Calculated properties

formula  space group  case  measured  theory  remark  result
GaAl2BN4  Pm  -  -  HSE  -  lowest zone-center optical phonon frequency (negative if imaginary) 198.8 cm⁻¹
orthorhombic LaCuZn2Al  No. 44  -  -  GGA-PBEsol  without LO-TO splitting  highest optical phonon frequency at Γ 266 cm⁻¹
rhombohedral CsNdO2  No. 166  2 GPa  CsNdO2 (P63/mmc) at ambient pressure: volume 20.03 Å³/atom (diffraction)  vdW-DF2  -  volume per atom 20.9 A^3/atom
hexagonal Ca3Al4Sn2  No. 189  -  -  MACE-MPA-0 (machine-learned potential)  -  lowest zone-center optical phonon frequency (negative if imaginary) 88.68 cm⁻¹
Al4PAsSb2  Pmm2  -  -  r²SCAN  -  mass per unit volume 3.747 g/cm³; average nearest-neighbour interatomic distance 2.522 angstrom; length of lattice vector a 4.159 angstrom; lattice parameter b 4.160 angstrom; c-axis length 11.72 angstrom; avg. NN distance at the Al site (4 neighbors) 2.546 angstrom
tetragonal Ta4WRu  No. 123  -  -  GGA-PBEsol  -  electronic density of states near the Fermi level (within about 0.2 eV) 0.503 states/eV per atom; G_Hill 87.22 GPa; aggregate Young's modulus Y (VRH) 234.3 GPa; elastic constant C11 367.2 GPa; elastic constant C12 218.0 GPa; elastic constant C13 178.5 GPa
SrYZn4  Immm  -  -  GGA-PBEsol  -  volume per atom 21.4 A^3/atom
trigonal InGa7Se6S2  No. 156  1 GPa  -  HSE06+D3(BJ)  -  calculated energy band gap 1.79 eV
tetragonal Mg2Zr2Hg  No. 139  -  -  revTPSS  -  E_f -0.10 eV/atom
NbRhPb  F-43m  -  -  RPA@r2SCAN  -  E_f -0.22 eV/atom
monoclinic PbGe2F6  No. 12  -  -  r²SCAN  -  length of lattice vector a 9.978 angstrom; lattice parameter b 6.805 angstrom; mass per unit volume 5.079 g/cm³; average nearest-neighbour interatomic distance 1.933 angstrom; ∠(a, c) of the conventional cell 99.78 degrees
tetragonal Fe2CrCSn  No. 123  uniaxial strain ∥ [001]: -3%  -  GGA-PBEsol  without LO-TO splitting  highest optical phonon frequency at Γ 766 cm⁻¹
Fe3Pt2Pd  P4/mmm  -  -  HSE  -  net spin moment 1.85 Bohr magnetons per atom
tetragonal TiPd7  No. 139  under biaxial strain of -1.2% in the (100) plane  -  r²SCAN  -  calculated energy band gap 0.00 eV
monoclinic InGaBSb3  No. 9  -  -  GGA-PBEsol  -  E_f 0.14 eV/atom
trigonal BaMg2PAs  No. 156  -  -  DD-r2SCANH  -  calculated smallest direct gap 2.637 eV